| Crystal | Symmetry | Method | Remark | Result | expt. |
|---|---|---|---|---|---|
| CKN5O2 | P21/c, No. 14 | r2SCAN | - | calculated least direct gap 3.10 eV | - |
| NaGaO2 | R-3m | r2SCAN | - | calculated least direct gap 4.22 eV | - |
| Ba2C2F3GdO6 | Pbcn, No. 60 | HSE06 | - | calculated least direct gap 7.34 eV | - |
| TlPbTmCl6 | P-31c | HSE06 | 4f levels left out | calculated least direct gap 4.97 eV | - |
| CsRbS3Si | C2/m, No. 12 | HSE06 | - | calculated least direct gap 4.02 eV; calculated band gap with spin-orbit coupling 3.99 eV | - |
| La2NiO8Pu | P-1, No. 2 | r2SCAN+U | - | calculated least direct gap 1.26 eV; calculated band gap with spin-orbit coupling 1.05 eV | - |
| C15H15Br2NO4 | P-1, No. 2 | HSE06 | - | calculated least direct gap 4.03 eV; calculated band gap with spin-orbit coupling 4.02 eV | - |
| Cl6Cs2U | P-3m1, No. 164 | r2SCAN+U | - | calculated least direct gap 1.89 eV; calculated band gap with spin-orbit coupling 1.52 eV | optical gap 3.17 eV (single crystal, UV absorption at 200-400 nm) |
| AsSe6Y3 | Cmc21, No. 36 | r2SCAN+rVV10 | - | calculated least direct gap 1.23 eV | - |
| CsCu2RbS2 | P21/m, No. 11 | HSE06 | - | calculated least direct gap 2.65 eV; calculated band gap with spin-orbit coupling 2.64 eV | - |
| BaFeO7P2 | P21/c, No. 14 | HSE06 | - | calculated least direct gap 4.25 eV | - |
| Cr3MnO16P4 | Pm, No. 6 | HSE06 | - | calculated least direct gap 2.93 eV | - |
| Cl6K2S | Fm-3m, No. 225 | HSE06 | - | calculated least direct gap 2.94 eV; calculated band gap with spin-orbit coupling 2.62 eV | - |
| Ca2H2(CN2) | P-3m1, No. 164 | r2SCAN | - | calculated least direct gap 4.08 eV | - |
| CsCuK2O2 | Pnnm, No. 58 | r2SCAN | - | calculated least direct gap 1.99 eV | - |
| TlHgAsS3 | Cmce | HSE06 | - | calculated least direct gap 2.47 eV; calculated band gap with spin-orbit coupling 2.03 eV; calculated least direct gap with spin-orbit coupling 2.40 eV | - |
| B2F10HPr | P21/m, No. 11 | HSE06 | 4f levels left out | calculated least direct gap 9.98 eV | - |
| CdRu2O6 | P-31m | HSE06 | - | calculated least direct gap 1.86 eV | - |
| BaPbAl4O8 | Imm2 | HSE06 | - | calculated least direct gap 5.74 eV; calculated band gap with spin-orbit coupling 5.16 eV; calculated least direct gap with spin-orbit coupling 5.19 eV | - |
| Cs6O6U | R-3, No. 148 | HSE06 | - | calculated least direct gap 3.93 eV; calculated band gap with spin-orbit coupling 3.44 eV; calculated least direct gap with spin-orbit coupling 3.62 eV | - |
| CaFeIO2 | C2/m, No. 12 | HSE06 | - | calculated least direct gap 2.47 eV; calculated band gap with spin-orbit coupling 2.28 eV | - |
| Cd2Cs2F7Rb | I4/mmm, No. 139 | HSE06 | - | calculated least direct gap 6.83 eV; calculated band gap with spin-orbit coupling 5.70 eV | - |
| InMgScSe3 | Cmcm, No. 63 | r2SCAN+rVV10 | - | calculated least direct gap 1.86 eV | - |
| F6K2Te | P31c, No. 159 | HSE06 | - | calculated least direct gap 6.03 eV; calculated band gap with spin-orbit coupling 5.89 eV; calculated least direct gap with spin-orbit coupling 5.92 eV | - |
| FrHS3 | P21, No. 4 | HSE06 | - | calculated least direct gap 3.01 eV; calculated band gap with spin-orbit coupling 2.80 eV; calculated least direct gap with spin-orbit coupling 3.00 eV | - |
| Mn2O6Sr3 | I4/mmm, No. 139 | HSE06 | - | calculated least direct gap 2.62 eV | - |
| Sr(VO)2(PO4)2·4H2O | Cc | HSE06 | - | calculated least direct gap 3.98 eV | - |
| CdCoSnO4 | Imma | HSE06 | - | calculated least direct gap 1.88 eV; calculated band gap with spin-orbit coupling 1.85 eV | - |
| AgAuBr4 | C2/c, No. 15 | r2SCAN+rVV10 | - | calculated least direct gap 0.38 eV; calculated band gap with spin-orbit coupling 0.39 eV | - |
| pyrochlore Ce2La2O7 | - | HSE06 | - | calculated least direct gap 4.01 eV; calculated band gap with spin-orbit coupling 3.94 eV | - |
| O25P6Sn5 | R-3, No. 148 | HSE06 | - | calculated least direct gap 4.71 eV; calculated band gap with spin-orbit coupling 4.71 eV; calculated least direct gap with spin-orbit coupling 4.71 eV | - |
| CeAgMnF6 | P-31c | r2SCAN+U | - | calculated least direct gap 1.56 eV | - |